Calculations on Ag2AuK2 (#71) with r2SCAN yield an average volume per atom of 28.1 Å³/atom.
Calculations on Ti6InSb (Amm2) with r2SCAN yield an average volume per atom of 18.0 Å³/atom.
With r2SCAN, we obtain for Sr6RhAu2 (P21/c) an average volume per atom of 37.0 Å³/atom.
With r²SCAN+U+rVV10, we obtain for Br6LiRb2V (#12) an average volume per atom of 29.3 Å³/atom.
With r2SCAN, we obtain for ordered ZnIn0.5Ga2.5 (#71) an average volume per atom of 18.5 Å³/atom.
With r2SCAN, we obtain for FeGe2Rh (#26) an average volume per atom of 14.8 Å³/atom.
With r2SCAN, we obtain for CrFe14Ga (#65) an average volume per atom of 11.9 Å³/atom.
With r2SCAN, we obtain for Ca6Mg3Al (P21/m) an average volume per atom of 32.1 Å³/atom.
In the lab, La2GeI2 (P-3m1) shows a volume of 37.29 Å³/atom (diffraction). With r²SCAN+rVV10, we obtain for La2GeI2 (P-3m1) an average volume per atom of 37.7 Å³/atom.
With r²SCAN+U+rVV10, we obtain for BiCu3O2(SeO3)2Br (Pmmn) an average volume per atom of 14.7 Å³/atom.
Calculations on Y11Ir4Zn9 (Cmmm) with r2SCAN yield an average volume per atom of 21.6 Å³/atom.
With r2SCAN, we obtain for AgCoGeSr (#129) an average volume per atom of 21.8 Å³/atom.